{"compound": "Ra₄Cu₂Sc₂O₉", "space_group": "Fmmm, orthorhombic", "method": "r2SCAN", "electron effective mass [electron masses]": 7.40}
{"compound": "GaSnON", "space_group": "Pca21", "method": "r2SCAN+rVV10", "hole density of states mass [m_e]": 1.2, "effective density of valence states at 300 K [per cm³]": 3.5e+19, "distance to the next valence band [eV]": 0.57}
{"compound": "PtCu₂Zn₅", "space_group": "I4/mmm, tetragonal", "method": "r2SCAN", "interband ε2 (0.5 eV)": 132, "interband ε2 (0.75 eV)": 50, "interband ε2 (1 eV)": 21, "interband ε2 (1.25 eV)": 14, "interband ε2 (1.5 eV)": 9.7, "interband ε2 (2 eV)": 9.3}
{"compound": "calcium ferrite-type CaAl₂O₄", "space_group": "Pnma, orthorhombic", "method": "r2SCAN", "electron effective mass [electron masses]": 0.91}
{"compound": "Ca₂Pd₆InB", "space_group": "C2/m, monoclinic", "method": "r2SCAN", "states at the Fermi level per eV per atom of its element (Ca 3d)": 0.20, "states at the Fermi level per eV per atom of its element (Pd 4d)": 0.14, "states at the Fermi level per eV per atom of its element (In 5s)": 0.043, "states at the Fermi level per eV per atom of its element (In 5p)": 0.55, "states at the Fermi level per eV per atom of its element (B 2p)": 0.49}
{"compound": "Y₂CrPt₃Si₄", "space_group": "P-4m2, tetragonal", "method": "r2SCAN", "field gradient Vzz (Y) [×10²¹ V/m²]": 3.24, "field gradient's asymmetry (Y)": 0.30, "field gradient Vzz (Cr) [×10²¹ V/m²]": -2.50, "field gradient's asymmetry (Cr)": 0.00, "quadrupole coupling size (Cr) [MHz]": 9.08, "highest NQR line (Cr) [MHz]": 4.54}
{"compound": "LaRh₂Al₉", "space_group": "I4₁/amd, tetragonal", "method": "r2SCAN", "width of hyperbolic range [eV]": 0.00, "mean interband ε2 from 800 to 2500 nm": 48}
{"compound": "Sc₄PdZnAl₂", "space_group": "R-3m, rhombohedral", "method": "r2SCAN", "interband ε2 (0.5 eV)": 57, "interband ε2 (0.75 eV)": 26, "interband ε2 (1 eV)": 18, "interband ε2 (1.25 eV)": 19, "interband ε2 (1.5 eV)": 19, "interband ε2 (2 eV)": 16}
{"compound": "La₂Mg₁₅Al₂", "space_group": "R-3m, rhombohedral", "method": "r2SCAN", "unscreened plasma energy of free electrons [eV]": 2.96, "least unscreened plasma energy over polarisations [eV]": 2.88, "lowest plasmon [eV]": 11.09, "plasmonic quality −ε1/ε2 at 633 nm": 0.90, "sunlight absorbed by an opaque piece [%]": 28, "daylight through a 10 nm film [%]": 19}
{"compound": "CsSbTeO₆", "space_group": "Imma, orthorhombic", "method": "r2SCAN", "formation energy [eV per atom]": -1.53}
{"compound": "Mg₂GeO₄", "space_group": "Imma, orthorhombic", "method": "r2SCAN shifted to the HSE06 gap", "refractive index at 589 nm (along a)": 1.74, "refractive index at 589 nm (along b)": 1.78, "refractive index at 589 nm (along c)": 1.77, "measured": "Mg2GeO4 (Fd-3m): refractive index 1.769 (powder, at 589 nm, grain immersion in white light); Mg2GeO4 (spinel, Fd-3m): refractive index 1.768 (at 589 nm)"}
{"compound": "CaCoB", "space_group": "P4/nmm, tetragonal", "method": "r2SCAN+rVV10", "resistivity times mean free path along worst axis [×10⁻¹⁶ Ω m²]": 105}